Calculated properties

crystal	space group	system	measured	theory	remark	result
InGaS₃	R3c	+1.5% biaxial strain in the (0001) plane	-	r²SCAN	-	lowest optical phonon at the zone centre (negative if imaginary) 60.62 cm⁻¹
Ge₂Ga₂S₅	P3̄m1	-	-	DFT-LDA	-	formation energy -0.54 eV per atom
CdAl2Se2Te2	C2	-	-	GGA-PBEsol	-	formation energy -0.58 eV per atom
TiSi₂O₆	C222	at 6 GPa	-	rev-vdW-DF2	-	calculated band gap 4.34 eV
HgCd2S2Se	P3m1	-2.4% biaxial strain in the (0001) plane, other dimensions held	-	PET-OMat-S (machine-learned potential)	-	energy relative to the unstrained cell 11.74 meV/atom; mean in-plane stress, positive in tension -2.987 GPa
Mg2CdPAs	P3m1	+2.4% biaxial strain in the (0001) plane, other dimensions held	-	GGA-PBE	-	mean distance to the nearest neighbour 2.724 Å; shortest distance from Cd to its first shell of neighbours 2.697 Å; longest distance from Cd to its first shell of neighbours 2.723 Å
Cr3GaP	Pm-3m	-	-	DFT-LDA	-	formation energy 0.48 eV per atom
LiMgBi	P4/nmm	-	-	GGA-PBEsol	-	elastic constant C33 57.75 GPa; elastic constant C44 24.44 GPa
Pb2ZrTiO6	Imm2	-	-	GGA-PBE	-	volume 13.9 Å³ per atom
Pb3As2O8	C2	-	Pb3As2O8 (P21/c): formation enthalpy -1780.2 kJ/mol, or -1.4193 eV/atom (298 K)	GGA-PBE	doubtful: it includes the strain energy of another functional's geometry	formation energy -1.25 eV per atom
Sn2N2S	P63/mmc	-	-	RPBE	-	formation energy 0.28 eV per atom
hexagonal hafnium diboride	-	-0.8% uniaxial strain along [0001]	-	LDA (VWN)	-	density of states within about 0.2 eV of the Fermi level 0.102 states/eV per atom
LaYO₃ (lanthanum yttriate)	P3m1	-	-	SCAN	-	mean electron effective mass 1.16 electron masses
rock-salt nickelous oxide	-	-	volume 9.08 Å³/atom (diffraction)	GGA-PBE	not the ground state; doubtful	volume 9.4 Å³ per atom
ZnAl₂CSi	P3m1	at 3 GPa	-	r²SCAN	-	lattice constant a 3.724 Å; lattice constant c 6.578 Å; density 3.351 g/cm³; mean distance to the nearest neighbour 2.085 Å; mean distance from the Zn site to its 3 nearest neighbours 2.210 Å
HfTi2VS8	Pmmm	+2% biaxial strain in the (100) plane	-	GGA-PBE	doubtful: the average over energy may be far from the value at the Fermi level itself, and can even change the other way	density of states within about 0.4 eV of the Fermi level 0.365 states/eV per atom; spin polarisation near the Fermi level 51.83 %
InSbS₃	R3m	-	-	PET-OMAD-S+D3(BJ) (machine-learned potential)	-	shear modulus (Hill average) 24.48 GPa; Young's modulus (Hill average) 63.18 GPa; elastic constant C11 101.3 GPa; elastic constant C12 45.10 GPa; elastic constant C13 30.00 GPa; elastic constant C33 60.29 GPa
Ga₅Al₅C₆N₂	P3m1	-	-	PET-OMat-S (machine-learned potential)	-	lowest optical phonon at the zone centre (negative if imaginary) 58.99 cm⁻¹
MgZn₂HgSe₄	Pmm2	+1% biaxial strain in the (001) plane	-	GGA-PBE	-	energy relative to the unstrained cell 0.797 meV/atom; mean in-plane stress, positive in tension 0.530 GPa
Al3GaAs4	P3m1	-	-	MACE-MPA-0 (machine-learned potential)	-	formation energy -0.45 eV per atom
ScTi2FeO6	R3	-	-	WC	-	density of states within about 0.2 eV of the Fermi level 0.371 states/eV per atom; spin polarisation near the Fermi level -99.20 %; largest spin moment on one atom 3.334 μB
LiLaV₂O₇	I4̄m2	-	-	r²SCAN	-	volume 11.7 Å³ per atom
Sc3AlN4	Cmmm	+1% uniaxial strain along [001]	-	GW (G0W0 from PBE)	-	calculated band gap 1.00 eV
Al₃B₅Sb₈	P3m1	-	-	PBE+D3(BJ)	-	volume 20.3 Å³ per atom
KCuF3	Pm-3m	-	-	GGA-PBEsol	-	formation energy -2.07 eV per atom
Al₄NPSb₂	R3m	-	-	PET-OMat-S (machine-learned potential)	-	elastic constant C11 -1.84 GPa; elastic constant C12 126.4 GPa; elastic constant C13 44.19 GPa; elastic constant C33 144.5 GPa; elastic constant C44 20.83 GPa
Mg3SSeTe	P3m1	-	-	GGA-PBEsol	-	hole mass (harmonic mean over directions) 0.487 m_e; shear modulus (Hill average) 13.79 GPa; Young's modulus (Hill average) 37.53 GPa; elastic constant C11 65.61 GPa; elastic constant C12 37.18 GPa
ScLuO₃	P3m1	-	-	B3LYP	-	calculated band gap 5.72 eV
CuGa₅Se₈	P4̄2m	-	-	mBJ	-	calculated band gap 1.06 eV
HfSSe	-	sheet, +1.6% biaxial strain in its plane	-	r²SCAN	-	ionization potential 6.29 eV
PtOSe	P3m1	on the lattice of PtOTe	-	r²SCAN	doubtful: so small a gap may close between the k-points	calculated band gap 0.05 eV
Cu2WS2Se2	P2	-	-	B3LYP	-	calculated smallest direct gap 2.677 eV